formula & space group & case & method & remark & result & lab value \\
\hline
LuYO$_{3}$ & P3m1, trigonal & calcium atom occupying a lutetium lattice site (Ca$_{\mathrm{Lu}}$), 1 out of 6 & WC & doubtful: it includes the strain energy of another functional's geometry & ΔE$_{sub}$ 4.2 eV & - \\
Al3GaN4 & Pm-3m & neutral H interstitial, 32-atom cell & DFT (PBEsol) & - & maximum host-atom displacement Δr$_{max}$ 0.239 Å & - \\
Hf2MoWO10 & Pm & - & MACE-MPA-0 (machine-learned potential) & - & mean atomic volume 18 Å³ per atom & - \\
MgH$_{2}$MoO$_{5}$ & P$\bar{1}$, triclinic & - & PET-OMAD-S (machine-learned potential) & - & mean atomic volume 12 Å³ per atom & volume = 11.79 Å³/atom (diffraction) \\
L12 Fe$_{3}$Ni & - & - & DFT (PBE) & - & net magnetic moment μ 2.0 Bohr magnetons per atom & - \\
Ge3Si & C2/m & In substituting for Si, under +1% of biaxial strain in the (11-20) plane, 1 in 8 & DFT-LDA & - & a 6.866 Å; cell parameter along the b axis 3.925 Å; cell length c 13.07 Å; ⟨d⟩ from the doped site to its 4 NNs 2.530 Å; ΔV$_{atom}$/V$_{atom}$ 0.452 % & - \\
WMo$_{6}$ & C2/m, monoclinic & (0 0 1) surface plane, slab thickness = 15.7 Å & DFT (r2SCAN) & - & E$_{vac}$ − E$_{F}$ 3.8 eV & - \\
wurtzite SnC & P63mc & neutral O interstitial, 36-atom cell & DFT (PBEsol) & - & maximum host-atom displacement Δr$_{max}$ 0.554 Å & - \\
YSc$_{4}$AlN$_{6}$ & Pm, monoclinic & - & hybrid DFT (HSE06) & doubtful: it includes the strain energy of another functional's geometry & mixing energy relative to YSc$_{5}$N$_{6}$ and YAl$_{5}$N$_{6}$ in the P2/m structure 58.14 meV/atom & - \\
SnS & Pnma & (010) surface, 8.0 Å film & PBE0@PBE & - & ionization potential (IP) 5.8 eV & SnS (Pnma): ionisation energy = 4.71 eV (single crystal, 300 K, XPS) \\
ferroelectric orthorhombic zirconium oxide & - & - & SevenNet-l3i5 (machine-learned potential) & - & mean atomic volume 12 Å³ per atom & volume = 11.28 Å³/atom (diffraction) \\
CaCdF$_{4}$ & Pmmn, orthorhombic & (1 0 0) surface plane, slab thickness = 5.8 Å & DFT (PBE) & - & electron affinity (EA) 3.2 eV & - \\
WMoSeTe$_{3}$ & P3m1, trigonal & neutral interstitial fluorine (F$_{\mathrm{i}}$), 24-atom supercell & DFT (PBEsol) & doubtful: the moment doesn't fit the electron count, so bands are partly filled on this k-mesh & net spin magnetic moment per cell 0.558 μ_B; highest spin moment of any atom 0.187 μ_B & - \\
CoNiAlAs & Pmc2$_{1}$, orthorhombic & (0 1 0) surface plane, slab thickness = 17.1 Å & AM05 & doubtful: it includes the strain energy of another functional's geometry & surface energy σ 2.5 J/m^2 & - \\
MgCdZn2Sn2O8 & C2/m & - & SevenNet-l3i5 (machine-learned potential) & - & bulk modulus B 135 GPa & - \\
yttrium monobromide (YBr) & P$\bar{3}$m1, trigonal & atomically thin sheet, 2L & r2SCAN+D3(BJ) & - & E$_{vac}$ − E$_{F}$ 4.5 eV & - \\